{"formula": "Rb₃Cd₂As₂F₁₃", "sg": "C2/m, No. 12", "xc": "r²SCAN", "net magnetic moment [μB/atom]": 0.00}
{"formula": "Sr2GeTcO6", "sg": "Fm-3m", "xc": "r²SCAN", "largest atomic moment [μB]": 1.64, "magnetisation [T]": 0.00, "lead of parallel spins over the best other order [meV per magnetic atom]": -45}
{"formula": "BaCo₂O₄", "sg": "Ama2, No. 40", "xc": "r2SCAN+U", "largest atomic moment [μB]": 2.71, "magnetisation [T]": 0.00, "lead of parallel spins over the best other order [meV per magnetic atom]": -273}
{"formula": "boron nitride (BN)", "sg": "Imm2, No. 44", "measured": "BN (cubic (c-BN), F-43m): density 3.49 g/cm³; BN (phase not stated): cohesive energy 1299 kJ/mol, or 6.732 eV per atom (heats of formation)", "xc": "r²SCAN", "density [g/cm³]": 1.28, "energy above competing phases [meV/atom]": 84, "cohesive energy [eV/atom]": 6.79}
{"formula": "Na₆O(SO₃)(SO₄)", "sg": "P3m1, No. 156", "xc": "HSE", "calculated least direct gap [eV]": 4.50}
{"formula": "zinc indium selenide (ZnIn₂Se₄)", "sg": "I4̄, No. 82", "measured": "density 5.44 g/cm³ (defect chalcopyrite)", "xc": "r²SCAN", "density [g/cm³]": 5.27, "energy above competing phases [meV/atom]": -20, "cohesive energy [eV/atom]": 3.10}
{"formula": "La₃SbSe₂", "sg": "I4/mmm, No. 139", "case": "element: F", "xc": "r2SCAN+rVV10", "size of the change of volume for each F atom added [Å³]": 5.7}
{"formula": "Ba₂Mn₃As₃F", "sg": "P4/mmm, No. 123", "xc": "r2SCAN+rVV10", "formation energy [eV/atom]": -1.54}
{"formula": "Ba2Al2O5", "sg": "C2/m", "xc": "r²SCAN", "net magnetic moment [μB/atom]": 0.00}
{"formula": "NbGa₄", "sg": "P4/nmm, No. 129", "xc": "GGA-PBE", "calculated band gap [eV]": 0.00}
{"formula": "CsFeO₂", "sg": "Cc, No. 9", "case": "pH: 7", "xc": "a Pourbaix diagram (r2SCAN+U, with tabulated energies of ions and oxides)", "driving force to decompose in water at pH 7 and 1.23 V [eV per atom]": 0.37, "share of its atoms other than O and H that dissolve or leave as gas at pH 7 and 1.23 V [%]": 50, "volume of the solids with oxygen that it turns into at pH 7 and 1.23 V, over its own": 0.3}
{"formula": "LiBeSb", "sg": "P6₃mc, No. 186", "xc": "r²SCAN", "density [g/cm³]": 4.50, "energy above competing phases [meV/atom]": 15, "cohesive energy [eV/atom]": 2.97}
{"formula": "BeB₂N₂", "sg": "P3m1, No. 156", "xc": "r²SCAN", "density [g/cm³]": 3.01, "cohesive energy [eV/atom]": 5.81}
{"formula": "ThMn₂Zn₂", "sg": "I4/mmm, No. 139", "xc": "r²SCAN", "net magnetic moment [μB/atom]": 0.00}
{"formula": "defect chalcopyrite zinc gallium selenide", "sg": "I4̄, No. 82", "xc": "DD-r2SCANH with spin-orbit coupling", "excess of the least direct gap over the band gap by DD-r2SCANH [eV]": 0.00}
{"formula": "Th₃C₄N₂", "sg": "C2/m, No. 12", "xc": "r²SCAN", "shear modulus [GPa]": 53, "Young's modulus [GPa]": 140}
{"formula": "YGaI", "sg": "P3̄m1, No. 164", "xc": "r2SCAN+rVV10", "exfoliation energy [meV/Å²]": 14.6}
{"formula": "Na₂CuFe₃O₈", "sg": "Pm, No. 6", "xc": "r²SCAN", "density [g/cm³]": 4.22, "energy above competing phases [meV/atom]": 43, "cohesive energy [eV/atom]": 4.48}
{"formula": "wurtzite-stannite copper zinc silicon selenide", "xc": "GGA-PBE", "net magnetic moment [μB/atom]": 0.00}
{"formula": "RbNiO2", "sg": "Pna21", "case": "transition: Néel", "xc": "r2SCAN+U fit to orders, Monte Carlo", "Néel temperature by the fit to orders [K]": 624}
{"formula": "MnRhGe", "sg": "Pnma, No. 62", "xc": "r²SCAN", "largest atomic moment [μB]": 3.89, "magnetisation [T]": 1.02, "size of the spin polarisation at Fermi level [%]": 3}
{"formula": "BiCdO₂Cl", "sg": "P4mm, No. 99", "measured": "BiCdO2Cl (P21/m): volume 18.65 Å³/atom (293 K, diffraction)", "xc": "r2SCAN+rVV10", "volume [Å³/atom]": 20.0}
{"formula": "TaNiGa", "sg": "F4̄3m, No. 216", "xc": "GGA-PBE", "formation energy [eV/atom]": -0.34}
{"formula": "Cs₂PdSb₂", "sg": "P4/mmm, No. 123", "xc": "r²SCAN", "calculated band gap [eV]": 0.00}